Calculated properties

PbSO4 (P-3m1) was studied in PBE, where its atomic volume equals 16 Å³ per atom.
Within HSEsol, Cl3ScY (C2/m, No. 12) is found to have a calculated minimum direct band gap of 1.34 eV and a D_calc of 3.17 g cm⁻³.
Br6Cs2KSb (Fm-3m, No. 225) was studied in DD-r2SCANH with spin-orbit coupling, where its minimum direct energy gap less the fundamental gap with the dielectric-dependent hybrid DD-r²SCANH equals 0.00 eV.
AgCs2F5 (P4/mmm, No. 123) was studied in r2SCAN, where its maximum magnetic moment on an individual atom equals 0.27 Bohr magnetons, its Js equals 0.00 T, its unsigned degree of spin polarisation at EF equals 100 % and its E(lowest non-FM order) − E(FM) equals 6 meV per magnetic atom.
Within rev-vdW-DF2, Br5RbTl4 (Cmcm, No. 63) is found to have an enthalpy of formation of -1.0 eV atom⁻¹.
AgCl6CrCs2 (Fm-3m, No. 225) was studied in r2SCAN+U+rVV10, where its magnetic moment per atom equals 0.0 Bohr magnetons per atom.
BeHo5Ni3 (C2/m, No. 12) was studied in r2SCAN, where its atomic volume equals 21 Å³ per atom.
F4MnTl (C2/c, No. 15) was studied in r2SCAN+U+rVV10, where its D_calc equals 6.34 g cm⁻³ and its formation energy with respect to competing phases equals -33 meV per atom.
half-Heusler BiPdSc was studied in PBE, where its D_calc equals 8.65 g cm⁻³ and its cohesive energy Ec equals 4.28 eV atom⁻¹.
Within r2SCAN, Cr3Li5O8 (C2, No. 5) is found to have an atomic volume of 8 Å³ per atom.
Au3Ga (Pmmn, No. 59) was studied in r2SCAN, where its enthalpy of formation equals -0.1 eV atom⁻¹.
Measurements on CaO3Zr (Pm-3m) find a volume of 12.99 Å³/atom (diffraction). CaO3Zr (R3c, No. 161) was studied in r2SCAN, where its atomic volume equals 13 Å³ per atom.